DFT results

RhNiPt2Al4 (Imm2) was studied in SOGGA (remark: doubtful: it includes the strain energy of another functional's geometry), where its energy of formation equals -0.89 eV/atom.
Within AM05, Mo2AlN (P63/mmc) (remark: doubtful: it includes the strain energy of another functional's geometry) is found to have an energy of formation of -0.28 eV/atom.
Within TM, Zr3VSe8 (R-3m) (remark: doubtful: it includes the strain energy of another functional's geometry) is found to have an energy of formation of -1.17 eV/atom.
Mg2HgC3N6 (C2/m) was studied in PET-OMAD-S (machine-learned potential), where its energy of formation equals -0.32 eV/atom.
rutile tin dioxide (P42/mnm) was studied in LDA (remark: doubtful: it includes the strain energy of another functional's geometry), where its energy of formation equals -2.01 eV/atom. Experiment gives SnO2 (P42/mnm) a formation enthalpy of -138.8 kcal/mol (rutile).
Pb3O2Br2 (C2/m) was studied in LDA (remark: doubtful: it includes the strain energy of another functional's geometry), where its energy of formation equals -1.16 eV/atom. In experiments on Pb3O2Br2 (Pnma), the formation enthalpy is -738.06 kJ/mol.
Within MS-PBEl, Pb7S3Se3Te (R3m) (remark: doubtful: it includes the strain energy of another functional's geometry) is found to have an energy of formation of -0.45 eV/atom.
UAs2O6 (P-3m1) was studied in MS0, where its energy of formation equals -1.78 eV/atom.
Co3Ag3Cu (Cm) was studied in HSE (remark: doubtful: it includes the strain energy of another functional's geometry), where its energy of formation equals 0.15 eV/atom.
Mo2Re2S5Te3 (P3m1) was studied in HSE06+D3(BJ), where its energy of formation equals -0.46 eV/atom.
Within PET-OMat-S (machine-learned potential), MoRu3Ge4 (R3) is found to have an energy of formation of -0.19 eV/atom.
La3FeAl2O9 (Cmmm) was studied in GGA-PBEsol (remark: doubtful), where its energy of formation equals -3.08 eV/atom.
Within MS0, Co2P (Fm-3m) is found to have an energy of formation of -0.47 eV/atom. Measurements on Co2P (Pnma) find a formation enthalpy of -44.8 kcal/mol (298 K).
Within r²SCAN, TiRhPtCu (Pmmm) is found to have an energy of formation of -0.73 eV/atom.
Au7Co (Fm-3m) was studied in SevenNet-l3i5 (machine-learned potential) (remark: not the ground state), where its energy of formation equals 0.14 eV/atom.
AgCu3Al3 (R3m) was studied in MACE-MPA-0 (machine-learned potential), where its energy of formation equals -0.02 eV/atom.
Within r²SCAN, Rh5Cu (P-3m1) (remark: doubtful: it includes the strain energy of another functional's geometry) is found to have an energy of formation of 0.03 eV/atom.
Within rev-vdW-DF2, Ta3WSeTe7 (R3m) is found to have an energy of formation of -0.28 eV/atom.
Within r²SCAN, Ba2Bi2O7 (Imma) is found to have an energy of formation of -1.87 eV/atom.
Within MS-B86bl, Ti2Ni (I4/mcm) is found to have an energy of formation of -0.29 eV/atom. Experimentally, Ti2Ni (Fd-3m) has a formation enthalpy of -75.8 kJ/mol, or -0.262 eV per atom (give or take 0.018, by solution calorimetry).
K2TeI2Br2 (Amm2) was studied in GGA-PBEsol, where its energy of formation equals -1.13 eV/atom.
Zr4N5 (C2/m) was studied in GGA-PBEsol, where its energy of formation equals -1.75 eV/atom.
Within HSE, InZnBi (Cm) is found to have an energy of formation of 0.11 eV/atom.
Within PET-OMat-S (machine-learned potential), CoMnS3 (P21/m) is found to have an energy of formation of -0.51 eV/atom.
HfTa2SiC4 (P3m1) was studied in PET-MAD-S 1.6 (machine-learned potential), where its energy of formation equals -0.20 eV/atom.
AgCoCu2Al6 (P3m1) was studied in LDA (remark: doubtful: it includes the strain energy of another functional's geometry), where its energy of formation equals -0.27 eV/atom.
Ca2RuPdZn (Imm2) was studied in PET-OMat-S (machine-learned potential), where its energy of formation equals -0.29 eV/atom.
Within PET-OMat-S (machine-learned potential), MnFe7 (Im-3m) is found to have an energy of formation of 0.03 eV/atom.
Within rev-vdW-DF2, Sn3TiTe8 (C2/m) is found to have an energy of formation of -0.25 eV/atom.
Within MACE-MPA-0 (machine-learned potential), GaB3NP3 (Pm) is found to have an energy of formation of -0.13 eV/atom.
Within GGA-PBEsol, Na2CdGeO4 (I-4) is found to have an energy of formation of -1.65 eV/atom.
ZrW2CrN2 (P4mm) was studied in GGA-PBEsol, where its energy of formation equals -0.71 eV/atom.